{"formula": "AuGaSe2", "sg": "I-42d", "xc": "r2SCAN+D3(BJ)-ATM", "E_form [eV/atom]": -0.37}
{"formula": "Li4OBr2", "sg": "I4/mmm", "xc": "optPBE-vdW", "calculated smallest direct gap [eV]": 4.832}
{"formula": "SiP", "sg": "R-3m", "case": "at 4.5 gigapascals", "xc": "SevenNet-l3i5+D3(BJ) (machine-learned potential)", "atomic volume [A^3/atom]": 18.7, "lab value": "SiP (Cmc21) at ambient pressure: volume 20.64 Å³/atom (293 K, diffraction)"}
{"formula": "Ag3GaP2O8", "sg": "C2/m", "xc": "DFT (PBEsol)", "remark": "without LO-TO splitting", "highest optical phonon frequency at Γ [cm⁻¹]": 1097}
{"formula": "YTiS", "sg": "P4/nmm", "xc": "HSE06 hybrid DFT", "E_form [eV/atom]": -1.40}
{"formula": "Hf2TaZr3N6", "sg": "R32", "xc": "r2SCAN-L", "remark": "doubtful: it includes the strain energy of another functional's geometry", "E_form [eV/atom]": -1.73}
{"formula": "LiTl4Br3I2", "sg": "C2/m", "xc": "HSE06 hybrid DFT", "bulk modulus [GPa]": 10}
{"formula": "MoOBr2I2", "sg": "C2/m", "case": "-0.75% isotropic strain within the (001) plane", "xc": "r2SCAN+rVV10", "atomic volume [A^3/atom]": 27.5}